GeNiSi [F-43m], under biaxial strain of +1% in the (001) plane
functional: GGA-PBE
mean atomic volume: 14.9 Å3/atom

SnGeSi [P3m1], ε_[11-20] = -3%, uniaxial
functional: GFN1-xTB (tight binding)
strain energy per atom: 4.993 meV atom⁻¹
stress along the uniaxial loading direction (positive for tension): -1.978 GPa

InGaAlP3 (indium gallium aluminum phosphide) [Cm], under biaxial strain of -1.6% in the (100) plane
functional: GGA-PBEsol
electron effective mass m*: 0.34 m_0

fcc Fe [Fm-3m]
functional: GGA-PBE
remark: not the ground state
Debye temperature from elastic constants: 603.3 K
expt.: Fe (Im-3m): Debye temperature = 453 K (calorimetric, fit to whole heat capacity curve)

Nb2SnO6 (niobium tin oxide) [P-3m1]
functional: PET-MAD-S 1.6 (machine-learned potential)
mean atomic volume: 11.4 Å3/atom
expt.: Nb2SnO6 (C2/c): volume = 12.87 Å³/atom (diffraction)

Pb4SSeTe2 [Pmm2], -0.8% biaxial strain in the (010) plane
functional: r²SCAN
calculated energy band gap: 0.63 eV

Sr2HfRuO6 (strontium hafnium ruthenium oxide) [C2/m], under biaxial strain of +3% in the (001) plane
functional: vdW-DF-cx
magnetization M: 0.20 μB per atom

Ge2SiN4 [Cc]
functional: GGA-PBEsol
a-axis length: 6.728 Å
unit cell dimension b: 9.448 Å
unit-cell parameter c: 5.787 Å
density: 5.083 g cm⁻³
mean nearest-neighbour (NN) spacing: 1.782 Å
lattice parameter β (conventional cell): 125.4 °

ordered In0.2Ga0.8As0.4Sb0.6 [R3m], under biaxial strain of +3% in the (0001) plane
functional: GGA-PBEsol
remark: doubtful
electronic DOS in a window of about ±0.2 eV centered on the Fermi energy: 0.042 states/eV per atom

CsMgI3 (cesium magnesium iodide) [P63/mmc]
functional: PET-OMat-S (machine-learned potential)
mean atomic volume: 43.6 Å3/atom

ordered VS0.75Se0.75Te0.5 [Pm]
functional: PBE+D3(BJ)
density: 5.702 g cm⁻³
mean nearest-neighbour (NN) spacing: 2.430 Å
a-axis length: 5.688 Å
unit cell dimension b: 3.290 Å
unit-cell parameter c: 12.32 Å
lattice parameter β (conventional cell): 90.12 °

CsCrSiO4 [Pnma]
functional: PBE+U
magnetization M: 0.43 μB per atom